Computed values

Q: What does HSE06@PBE give for NaSbSeTe [R3m]?
A: The computed minimum direct band gap is 1.653 eV.

Task: estimate the MACE-MPA-0 (machine-learned potential) result for a sheet of C (+0.5% uniaxial strain in its plane, at right angles to a shortest lattice vector) (remark: without LO-TO splitting).
Answer: ω_max(Γ) 1220 cm⁻¹

Task: estimate the rigid-ion Morse (force field) result for MgZn3O4 [P3m1] (-1.5% biaxial strain in the (10-10) plane).
Answer: energy difference ΔE with respect to the unstrained lattice 2.331 meV atom⁻¹ and mean biaxial stress (tension positive) -2.086 GPa

Q: What does optB88-vdW give for a sheet of Mo2Te3S (remark: doubtful)?
A: The electron affinity is 3.90 eV.

Q: What does DFT (PBEsol) give for MnP-type iron arsenide [Pnma] (+0.75% biaxial strain in the (100) plane)?
A: The a-axis lattice constant is 5.351 Å, the cell parameter along the b axis is 3.243 Å, the lattice parameter c is 6.005 Å, the mass density is 8.335 g/cm³, the mean nearest-neighbour distance is 2.306 Å and the min. As–1NN distance is 2.306 Å.
Measurements on FeAs (oP8, Pnma) find a = 6.03 Å (on the paper's own axes). Measurements on unstrained FeAs (Pnma) find a density of 7.83 g/cm³ (298 K).

Q: What does rSCAN give for tungsten trioxide [Pm-3m]?
A: The computed minimum direct band gap is 2.048 eV.
In experiments on WO3 (P21/c), the smallest direct gap is 3.5 eV (direct optical gap, photoelectrochemical).

Q: What does PBEsol0 give for CaPbTi2O6 (calcium lead titanium oxide) [Pmm2]?
A: The computed minimum direct band gap is 4.720 eV.

Task: estimate the PBE+D3(BJ) result for ZrSSe [P3m1].
Answer: volume per atom 23.3 Å3/atom

Q: What does DFT (PBE) give for Zr6TiGeO16 [C2]?
A: The mh* (harmonic average over directions) is 1.900 m_0.

Q: What does DFT (PBEsol) give for RbKMg2F6 (rubidium potassium magnesium fluoride) [Fm-3m]?
A: The ΔHf is -3.27 eV per atom.

Task: estimate the PET-OMat-S (machine-learned potential) result for Rb6BiAs (rubidium bismuth arsenide) [P4/mmm] (at 6 GPa).
Answer: volume per atom 32.6 Å3/atom

Q: What does revPBE give for a sheet of HAlO2?
A: The mh* (harmonic average over directions) is 0.787 m_0.

Task: estimate the non-SCC DFTB (tight binding) result for α-quartz silica [P3_121] (+2.25% biaxial strain in the (0001) plane).
Answer: energy difference ΔE with respect to the unstrained lattice 2.853 meV atom⁻¹ and mean biaxial stress (tension positive) 1.580 GPa

Q: What does DFT (PBEsol) give for AuIn4 intermetallic [C2/m]?
A: The N(E) within ~0.2 eV of EF is 0.394 states/eV per atom.

Task: estimate the DFT (PBEsol) result for Pd [Fm-3m].
Answer: volume per atom 14.6 Å3/atom
When it is measured, the volume is 14.71 Å³/atom (diffraction).

Task: estimate the PW91 result for Sn4C3Ge [P3m1] (+0.75% biaxial strain in the (11-20) plane).
Answer: N(E) within ~0.2 eV of EF 0.253 states/eV per atom, energy difference ΔE with respect to the unstrained lattice 0.940 meV atom⁻¹ and mean biaxial stress (tension positive) 1.103 GPa

Task: estimate the rSCAN result for Mo3ReS8 (molybdenum rhenium sulfide) [Pm] (+1.6% biaxial strain in the (001) plane).
Answer: N(E) within ~0.4 eV of EF 0.246 states/eV per atom

Q: What does DFT (PBEsol) give for Sr3Ta2S7 (strontium tantalum sulfide) [C2/m] (at 1 GPa) (remark: doubtful)?
A: The N(E) within ~0.4 eV of EF is 0.241 states/eV per atom.

Q: What does RPBE give for cubic perovskite barium zirconate (-1.5% biaxial strain in the (001) plane)?
A: The energy difference ΔE with respect to the unstrained lattice is 7.014 meV atom⁻¹ and the mean biaxial stress (tension positive) is -4.864 GPa.

Q: What does DFT (PBEsol) give for Ba8Sb4OH2 [I4/mmm] (-2.4% biaxial strain in the (001) plane)?
A: The a-axis lattice constant is 5.052 Å, the lattice parameter c is 37.94 Å, the mass density is 5.500 g/cm³, the mean nearest-neighbour distance is 2.917 Å, the min. Sb–1NN distance is 3.442 Å and the largest Sb–ligand distance in the first coordination shell is 4.017 Å.
In experiments on unstrained Ba8Sb4OH2 (I4/mmm), a = 5.153, c = 37.917 Å (X-ray diffraction).

Q: What does DFT (PBE) give for tantalum pentoxide [C2/m]?
A: The mh* (harmonic average over directions) is 2.192 m_0.

Task: estimate the PBEsol+D3 result for CdZnSe2 (cadmium zinc selenide) [R3m] (+3% biaxial strain in the (0001) plane).
Answer: volume per atom 25.9 Å3/atom

Q: What does DFT (r2SCAN) give for A15 V3Ge [Pm-3n] (+2% uniaxial strain along [111])?
A: The computed band gap is 0.00 eV.
Measurements on unstrained V3Ge (A15, Pm-3n) find a band gap of 0 eV (a metal, no gap).

Task: estimate the DFT (PBEsol) result for SrAl2ZrO6 (strontium aluminum zirconium oxide) [P4/mmm].
Answer: elastic Debye temperature θD 778.8 K

Q: What does PET-OMat-S (machine-learned potential) give for PdPtGeSi [Pm]?
A: The ΔHf is -0.54 eV per atom.

Task: estimate the WC result for FeCoPdNi intermetallic [Pmmm].
Answer: net spin moment 1.38 μ_B/atom
In experiments on Fe0.25Co0.25Ni0.25Pd0.25 (alloy, Fm-3m), the saturation moment per atom is 1.478 μB (magnetization isotherm at 50 K).

Q: What does DFT (PBE) give for PbZn4S5 [I4/mmm]?
A: The ΔHf is -0.44 eV per atom.

Q: What does DFT (PBEsol) give for InGa6AlN8 (indium gallium aluminum nitride) [Cm] (-1.5% uniaxial strain along [100])?
A: The mh* (harmonic average over directions) is 0.558 m_0, the energy difference ΔE with respect to the unstrained lattice is 2.514 meV atom⁻¹ and the applied uniaxial stress (σ > 0 for tension) is -4.463 GPa.

Task: estimate the PBEsol+D3(BJ) result for AuSn2Sb2 (gold tin antimonide) [C222] (-0.75% uniaxial strain along [100]).
Answer: N(E) within ~0.2 eV of EF 0.470 states/eV per atom

Task: estimate the PET-OMat-S (machine-learned potential) result for MnCoTe2S2 [Pm].
Answer: volume per atom 17.8 Å3/atom

Task: estimate the DFT (PBE) result for CdZnSeTe [Ima2].
Answer: relative energy vs. Pmm2 ordering 1.806 meV atom⁻¹

Task: estimate the DFT (PBEsol) result for In6As3SbP2 [P31m] (-2% uniaxial strain along [0001]).
Answer: a-axis lattice constant 7.471 Å, lattice parameter c 6.913 Å, mass density 5.454 g/cm³, mean nearest-neighbour distance 2.590 Å, min. As–1NN distance 2.621 Å and largest As–ligand distance in the first coordination shell 2.631 Å